We ran DFT-HSE06 on Cd$_{2}$PbS$_{3}$ (cadmium lead sulfide) (I4/mmm, No. 139) (same cell size and shape as Cd$_{2}$HgS$_{3}$) and found that its theoretical band-gap energy is 0.00 eV.

We ran r2SCAN+rVV10 on Pb$_{4}$SnSe$_{5}$ (lead tin selenide) (R$\bar{3}$m, No. 166) and found that its theoretical band-gap energy is 0.37 eV.

When ordered AlP$_{0.25}$As$_{0.75}$ (Amm2, No. 38) (same cell size and shape as Ga$_{4}$PAs$_{3}$) is calculated with DFT-r2SCAN, the avg. NN distance r$_{NN}$ is 2.412 Å and the Al-site bond length averaged over the 4 nearest neighbours is 2.431 Å.

When VZr2NbO8 (Cmm2) is calculated with SCAN, the density of states within about 0.4 eV of the Fermi energy is 0.244 states/eV per atom, the spin polarization near the Fermi level is 99.99 % and the maximum site-projected spin moment is 1.800 μB.

Measurements on unstrained ZnSe (P63mc) find a volume of 22.39 Å³/atom (diffraction). When wurtzite zinc selenide (-0.75% axial strain in the [1$\bar{1}$00] direction) is calculated with DFT-r2SCAN, the volume per atom is 22.7 Å^3/atom.

We ran WC on Ba3NaMg4 (P4/mmm) and found that its density of states within about 0.2 eV of the Fermi energy is 0.899 states/eV per atom.

When VCu7Ge2 (I4/mmm) (on the lattice of VPt7Ge2) is calculated with DFT-PBEsol, the avg. NN distance r$_{NN}$ is 2.587 Å and the mean first-shell distance at the Cu site is 2.681 Å.

We ran DFT-r2SCAN on the Nb-Cu compound Nb$_{2}$Cu (P6$_{3}$/mmc, No. 194) (P = 5 GPa) and found that its volume per atom is 15.5 Å^3/atom.

We ran HSE06+D3 on TeI4 (I41/amd) (+2.4% biaxial strain in the (001) plane, other dimensions held) and found that its avg. NN distance r$_{NN}$ is 2.851 Å, its shortest center-to-vertex distance in the Te coordination polyhedron is 2.751 Å and its d$_{max}$ from Te to its first coordination shell is 2.758 Å.

When Ga$_{2}$TaSbO$_{8}$ (Cmmm, No. 65) is calculated with MACE-MPA-0 (machine-learned potential) (remark: without LO-TO splitting), the highest phonon wavenumber at q = 0 (without LO–TO splitting) is 785 cm^-1.

We ran TM on anti-CdI2-type dititanium oxide (P$\bar{3}$m1, No. 164) (under +2.25% shear between [0001] and [1$\bar{1}$00]) and found that its density of states within about 0.2 eV of the Fermi energy is 0.352 states/eV per atom, its Fermi velocity averaged over the Fermi surface is 3.989 10⁵ m/s, its E$_{strain}$ is 2.208 meV atom⁻¹ and its shearing stress (τ) is 2.528 GPa.

We ran HSE06@PBE on ordered ZnS$_{0.5}$Se$_{0.5}$ (Cm, No. 8) (-0.5% axial strain in the [100] direction) and found that its theoretical lowest direct band-gap energy E$_{dir}$ is 2.740 eV.

We ran DFT-PBEsol on CsYS$_{2}$ (cesium yttrium sulfide) (R$\bar{3}$m, No. 166) and found that its electron effective mass m* is 0.46 m₀.

When GeCl$_{3}$F$_{3}$Si (C2/m, No. 12) (P = 1 GPa) is calculated with HSE06+D3, the volume per atom is 22.3 Å^3/atom.

We ran MS-B86bl on Ti$_{4}$O$_{5}$ (titanium oxide) (I4/m, No. 87) (-2% biaxial strain parallel to (100)) and found that its volume per atom is 10.1 Å^3/atom.

We ran mBEEF on BiGaAs$_{2}$ (bismuth gallium arsenide) (R3m, No. 160) (same cell size and shape as BiSbAs$_{2}$) and found that its density of states within about 0.2 eV of the Fermi energy is 0.161 states/eV per atom and its Fermi velocity averaged over the Fermi surface is 4.015 10⁵ m/s.

When Al$_{2}$Ga$_{2}$SnO$_{8}$ (aluminum gallium tin oxide) (C2/m, No. 12) is calculated with MACE-MPA-0 (machine-learned potential) (remark: without LO-TO splitting), the highest phonon wavenumber at q = 0 (without LO–TO splitting) is 783 cm^-1.

When the Al-Ru compound AlRu$_{7}$ (P2/m, No. 10) is calculated with DFT-r2SCAN, the density of states within about 0.2 eV of the Fermi energy is 1.003 states/eV per atom.

We ran MS2 on CaIn$_{5}$O$_{8}$ (calcium indium oxide) (F$\bar{4}$3m, No. 216) and found that its density of states within about 0.4 eV of the Fermi energy is 0.084 states/eV per atom.

When LaY5Sc2O12 (P1) is calculated with DFT-PBEsol, the onset energy of strong light absorption (abs. coeff. 10/μm) is 4.853 eV, the optical reflectance for 589 nm light is 13.46 %, the real part of the complex refractive index at 589 nm is 2.159, the Im(ñ) at 589 nm is 0.000, the real part of the complex refractive index at 193 nm is 2.465 and the Im(ñ) at 193 nm is 1.151.

We ran MS0 on MgCdGe (magnesium cadmium germanide) (F$\bar{4}$3m, No. 216) (+1.5% axial strain in the [111] direction) and found that its volume per atom is 22.1 Å^3/atom.

We ran DFT-PBEsol on HgInGa$_{4}$Se$_{8}$ (mercury indium gallium selenide) (P$\bar{4}$2m, No. 111) (+1% biaxial strain parallel to (001)) and found that its theoretical band-gap energy is 0.00 eV.

When Hf2Si (I4/mcm) is calculated with SCAN, the theoretical band-gap energy is 0.00 eV.

We ran DFT-r2SCAN on Ir$_{2}$SnB$_{2}$ (iridium tin boride) (I4/mmm, No. 139) and found that its formation energy from the elements is -0.08 eV per atom.